EuRhIn (Pnma): theory against experiment

Net moment: calculated: PBE+U 2.355 μB/atom; DFT (r2SCAN) 2.32 μB/atom | experiment: 2.233 μB (saturation moment per atom, 4 K, magnetisation at 5.5 T); 2.23 μB/atom (give or take 0.1, in a field of 5.5 T, at 4 K, from the magnetisation)
Band gap: calculated: DFT (r2SCAN) 0.00 eV | experiment: 0 eV (metallic, no gap)